Nb₂LiNaO₆ (space group R3); PET-MAD-S 1.6 (machine-learned potential); volume: 11.4 Å³ per atom
hcp rhenium, +1.6% uniaxial strain along [1-100]; PBE; volume: 15.0 Å³ per atom [lab value: unstrained Re (P63/mmc): volume 14.71 Å³/atom (diffraction)]
VW₂ZrSi₄ (space group Pm); SevenNet-l3i5 (machine-learned potential); volume: 14.7 Å³ per atom
Ga4SbAs3 (space group P-43m); GFN1-xTB (tight binding); volume: 25.3 Å³ per atom
TiMoN2 (space group P3m1); PBEsol; volume: 9.6 Å³ per atom
Mo4S3Te5 (space group Pm), +1.5% biaxial strain in the (001) plane; PBE+D3(BJ); volume: 21.9 Å³ per atom
BiPO4 (space group Cmcm); SevenNet-0 (machine-learned potential); volume: 13.9 Å³ per atom [lab value: BiPO4 (P21/m): volume 13.44 Å³/atom (diffraction)]
h-boron nitride (space group P6₃/mmc), +0.5% biaxial strain in the (0001) plane; optB88-vdW; volume: 9.1 Å³ per atom [lab value: unstrained BN (P63/mmc): volume 9.04 Å³/atom (diffraction)]
NbLi₇O₆ (space group R3), +2% biaxial strain in the (0001) plane; PET-OMat-S (machine-learned potential); volume: 9.7 Å³ per atom
Bi₂Zn₃ (space group Pn-3m), at 6 GPa; PBEsol; volume: 24.1 Å³ per atom
fcc iridium; revTPSS; volume: 14.1 Å³ per atom [lab value: volume 14.15 Å³/atom (diffraction)]
Ti₂ZrBa₃O₉ (space group Cmm2); PBEsol; volume: 13.5 Å³ per atom
elemental magnesium (space group R-3m); MEAM (force field); volume: 23.2 Å³ per atom [lab value: Mg (P63/mmc): volume 23.79 Å³/atom (diffraction)]
bismuth selenide iodide (space group Pnma); PET-OMAD-S (machine-learned potential); volume: 32.0 Å³ per atom [lab value: volume 32.34 Å³/atom (293 K, diffraction)]
KHgAs (space group P63/mmc); SevenNet-l3i5 (machine-learned potential); volume: 31.7 Å³ per atom [lab value: volume 29.24 Å³/atom (diffraction)]
Al₃InZn₂O₈ (space group Cm), +2% uniaxial strain along [100]; PBE; volume: 10.9 Å³ per atom
Al₃Ir₂Mn₃ (space group P-6m2); SevenNet-0 (machine-learned potential); volume: 15.5 Å³ per atom
In₃N₂As (space group Imm2), -1% biaxial strain in the (001) plane; PBEsol; volume: 18.8 Å³ per atom
scandium orthoaluminate (space group R32), -0.75% biaxial strain in the (10-10) plane; rigid-ion Morse (force field); volume: 10.0 Å³ per atom [lab value: unstrained ScAlO3 (Pnma): volume 9.30 Å³/atom (283 K, diffraction)]
CsCl-type nickel monoaluminide, -0.8% biaxial strain in the (110) plane; PBEsol; volume: 11.6 Å³ per atom [lab value: unstrained NiAl (Pm-3m): volume 11.96 Å³/atom (diffraction)]
PbI2 (space group P42/mnm); PBEsol; volume: 45.0 Å³ per atom [lab value: PbI2 (R-3m): volume 41.84 Å³/atom (diffraction)]
Mn6Pt5Cu (space group Pmmm), -0.8% biaxial strain in the (010) plane; MACE-MPA-0 (machine-learned potential); volume: 14.7 Å³ per atom
SnAgNi₂ (space group Fm-3m), +0.8% biaxial strain in the (111) plane; PET-OMat-S (machine-learned potential); volume: 14.9 Å³ per atom
AlGa₃B₂N₆ (space group Cm); r2SCAN; volume: 9.3 Å³ per atom
tin(IV) oxide (space group P-3m1); LDA; volume: 13.0 Å³ per atom [lab value: SnO2 (P42/mnm): volume 11.92 Å³/atom (diffraction)]
Hf3Nb2N5 (space group R-3m), at 3 GPa; PBEsol; volume: 10.9 Å³ per atom
WO3 (space group Pm-3m), -1% biaxial strain in the (001) plane; AM05; volume: 13.6 Å³ per atom [lab value: unstrained WO3 (P21/c): volume 13.22 Å³/atom (diffraction)]
GaAl2P2N (space group P3m1); MS2; volume: 17.0 Å³ per atom
In2GaAl5N8 (space group P3m1); PBE; volume: 12.1 Å³ per atom
AlB₃As₄ (space group P-43m), -3% biaxial strain in the (001) plane; GFN1-xTB (tight binding); volume: 14.6 Å³ per atom
hcp Nb (space group P63/mmc); optB88-vdW; volume: 18.8 Å³ per atom [lab value: Nb (Im-3m): volume 17.98 Å³/atom (diffraction)]
YGaIn₂N₄ (space group Pm), at 6 GPa; MACE-MPA-0 (machine-learned potential); volume: 14.7 Å³ per atom